MoTe2 (space group P-6m2) by r2SCAN+rVV10 -> calculated direct band gap deformation potential ∂E_g,dir/∂ln V 0.00 eV, B 30.0 GPa; vs experiment: MoTe2 (P63/mmc): bulk modulus = 39.4 GPa (by x-ray diffraction under pressure, on a powder)